With PBE+D3(BJ), we obtain for SbGaP2 in P3m1 a cell volume per atom of 25 Å³ per atom.

Calculations on a sheet of MoTaSe4 (+1% uniaxial strain in its plane, at right angles to a shortest lattice vector) with DFT-r2SCAN yield an in-plane strain perpendicular to the loading direction of -0.273 %.

With mBJ, we obtain for ordered AlSe0.75S0.25 in P3m1 (on the lattice of Ga4Se3S) a computed band gap of 1.8 eV.

Calculations on VNb2Sr3O9 in P-3m1 with PBE+U yield a magnetization M of 0.2 μB/atom.

With rev-vdW-DF2, we obtain for gamma-GeTe a theoretical density of 6.151 g/cm³, a mean nearest-neighbor separation of 2.906 Å, a cell parameter a of 11.99 Å, a unit cell dimension b of 4.227 Å, a c of 4.265 Å and a mean distance between the tellurium site and the 3 closest atoms of 2.918 Å. Experiment gives GeTe (rhombohedral, low-temperature, R3m) a density of 6.2 g/cm³ (experimental density).

With MACE-MPA-0 (machine-learned potential), we obtain for FeNiCdZn in Pmm2 (+1.2% biaxial strain in the (001) plane) a strain-induced change in total energy of 1.895 meV/atom and an average in-plane normal stress (+ tensile, − compressive) of 1.713 GPa.

Calculations on Zr2PbBaO6 in Pmm2 with DFT-PBE yield an electron effective mass of 0.70 m0.

Calculations on Ba2CaTi3O9 in Cmmm with DFT-r2SCAN yield an electron effective mass of 0.62 m0.

With DFT (LDA), we obtain for GeGa2Te4 in R-3m (on the lattice of GeSc2Te4) a DOS within ~0.2 eV of EF of 0.597 states/eV per atom.

Calculations on ordered In0.5Al0.5P0.75Sb0.25 in Cmm2 (Cmm2 order) with DFT-PBEsol yield a cell parameter a of 8.205 Å, a unit cell dimension b of 8.292 Å, a c of 5.833 Å, a theoretical density of 4.170 g/cm³ and a mean nearest-neighbor separation of 2.470 Å.

With DFT-PBE, we obtain for ordered Ga0.5Al0.5P in Cm (+3% biaxial strain in the (010) plane) a strain-induced change in total energy of 19.10 meV/atom and an average in-plane normal stress (+ tensile, − compressive) of 4.813 GPa.

With DFT-r2SCAN, we obtain for Co3TeO6 in R3 (remark: not the ground state) a cell volume per atom of 11 Å³ per atom. In the lab, Co3TeO6 (C2/c) shows a volume of 11.28 Å³/atom (292 K, diffraction).

Calculations on Si2CGe in I-42d (+1.5% biaxial strain in the (100) plane) with DFT-PBEsol yield a computed lowest direct band-gap energy E_dir of 0.382 eV.

Calculations on cubic perovskite MoBaO3 with DFT-r2SCAN (remark: without LO-TO splitting) yield a highest phonon wavenumber at q = 0 (without LO–TO splitting) of 536 1/cm.

With PBE+D3(BJ), we obtain for ZnGa2S4 in R-3m an energy relative to the I-4 phase of 79.91 meV/atom.

Calculations on NiPdCo2P2 in P-62m with SevenNet-l3i5 (machine-learned potential) yield a ΔHf of -0.4 eV atom⁻¹.

With DFT-r2SCAN, we obtain for Ba2SrTi3O9 in Amm2 a cell volume per atom of 13 Å³ per atom.

With DFT-PBE, we obtain for Sn2Cu in Fm-3m (remark: without LO-TO splitting) a highest phonon wavenumber at q = 0 (without LO–TO splitting) of 132 1/cm.

With HSEsol, we obtain for InCu2GaO4 in P-3m1 a computed lowest direct band-gap energy E_dir of 2.946 eV.

With DFT-PBE, we obtain for PdNiGe2 in Pmn21 (-1.6% biaxial strain in the (010) plane) a DOS within ~0.2 eV of EF of 0.286 states/eV per atom, a strain-induced change in total energy of 3.435 meV/atom and an average in-plane normal stress (+ tensile, − compressive) of -2.065 GPa.

With WC, we obtain for ordered In0.5Ga0.5Te0.5Se0.5 in P2/m a DOS within ~0.4 eV of EF of 0.377 states/eV per atom.

Calculations on Ag3Cu3Al2 in R-3m (-2.4% biaxial strain in the (0001) plane) with DFT-PBEsol yield a perpendicular strain ε⊥ along the (0001) normal of 2.005 %.

With DFT-PBEsol, we obtain for Cu2Ni3Sn2 in Cm a computed band gap of 0.0 eV.

With AM05, we obtain for ZrSrO3 in Imma an electron effective mass of 0.61 m0.